Calculated properties

monoclinic KSbS₂ [P2₁/c, monoclinic]; r2SCAN+rVV10; bulk modulus 21 GPa
monoclinic Y₂RuO₆ [P2₁/c, monoclinic]; r²SCAN; bulk modulus 84 GPa
Zr3AlN [Pm-3m]; r²SCAN; bulk modulus 151 GPa
orthorhombic LiCo₃Ga₄ [Pmmm, orthorhombic]; r²SCAN; bulk modulus 127 GPa
WZ gallium arsenide; r²SCAN; bulk modulus 72 GPa [experiment: GaAs (cubic, F-43m): bulk modulus 75 GPa]
double perovskite CaMnTi₂O₆ [P4₂mc, tetragonal]; r2SCAN+U; bulk modulus 186 GPa
stannite Cu₂ZnGeTe₄; r2SCAN+rVV10; bulk modulus 57 GPa
tetragonal CaCu₄P₂ [P4₂/mnm, tetragonal]; r²SCAN; bulk modulus 115 GPa
Zr3NbC [C2/m]; r²SCAN; bulk modulus 136 GPa
NaCl-type thorium mononitride; r²SCAN; bulk modulus 186 GPa [experiment: bulk modulus 175 GPa (high-pressure X-ray diffraction)]
ThPd4 [P4/m]; r²SCAN; bulk modulus 152 GPa
stannite copper cadmium germanium sulfide; r²SCAN; bulk modulus 77 GPa